Q: What does DFT (r2SCAN) give for Ni4AlSi3 in P-6m2?
A: The magnetic moment per atom is 0.00 μ_B/atom.

Task: estimate the DFT (r2SCAN) result for GaCoFe14Ge4 in I-4.
Answer: μ0H_a (r2SCAN, self-consistent) 0.5 T, magnetic hardness parameter κ (self-consistent r2SCAN) 0.36, theoretical maximum BH product from self-consistent r2SCAN calculations 485 kJ/m³ and μ_0M (r2SCAN) 1.78 T

Q: What does DFT (r2SCAN) give for Ru3MnSi4 in Im-3m?
A: The K0 is 273 GPa.

Q: What does DFT (r2SCAN) give for GaPdMn in I4mm?
A: The formation energy ΔEcp relative to the most competing phases is 67 meV atom⁻¹ and the electronic density of states at the Fermi level N(EF) is 0.26 per eV per atom.

Task: estimate the r2SCAN+U+rVV10 result for MnHg2F6 in C2/c.
Answer: largest site-resolved magnetic moment 4.20 Bohr magnetons, magnetisation μ0M 0.00 T and min(E_non-FM) − EFM -3 meV per magnetic atom

Q: What does r2SCAN+rVV10 give for Ta2NO7 in P-1?
A: The average volume per atom is 12.4 Å3/atom.

Q: What does DFT (r2SCAN) give for Sn2Ba2Te in R-3m?
A: The K0 is 34 GPa.

Measurements on CdF2 (fluorite, Fm-3m) find a shear modulus of 32.62 GPa (295 K, Hill average of single-crystal constants, ultrasonic pulse).
Q: What does DFT (r2SCAN) give for CdF2 in P42/mnm?
A: The G is 17 GPa and the modulus of elasticity is 47 GPa.

Q: What does DFT (r2SCAN) give for RuFeLaGe2 in I-4m2 (no spin)?
A: The ρ_calc is 8.11 g cm⁻³, the cohesive energy per atom is 5.00 eV/atom and the electronic density of states at the Fermi level N(EF) is 0.505 per eV per atom.

Q: What does DFT (r2SCAN) give for the (10-13) surface of MnRhGe in P63/mmc?
A: The surface energy is 1.22 J/m^2.

Task: estimate the r2SCAN+DMFT at 600 K with a fixed double counting result for Y5FeRu in Cc (double counting: fixed, bands: r2scan, kelvin: 600).
Answer: percentage of magnetic-ion-derived states at the poorer edge of the DMFT gap Eg, reported as 0 if Eg is zero or set by a wide band 0.00 %

Task: estimate the r2SCAN+rVV10 result for InNbFe2 in Fm-3m.
Answer: largest site-resolved magnetic moment 2.48 Bohr magnetons, magnetisation μ0M 0.00 T, modulus of the electron spin polarization P(EF) 0.00 % and min(E_non-FM) − EFM -169.5 meV per magnetic atom

Measurements on IrMo (Pmma) find a volume of 14.64 Å³/atom (diffraction).
Task: estimate the DFT (r2SCAN) result for IrMo in P4/mmm (no spin).
Answer: average volume per atom 14.8 Å3/atom

Task: estimate the r2SCAN+U result for Mn3ZnO4 in I-42m.
Answer: largest site-resolved magnetic moment 3.99 Bohr magnetons, magnetisation μ0M 0.00 T and min(E_non-FM) − EFM -129 meV per magnetic atom

Q: What does r2SCAN+rVV10 give for TaGa2Te5 in Amm2?
A: The enthalpy of formation is -0.25 eV/atom.

Q: What does DFT (r2SCAN) give for V9InSn2 in P4/mmm?
A: The magnetic moment per atom is 0.00 μ_B/atom.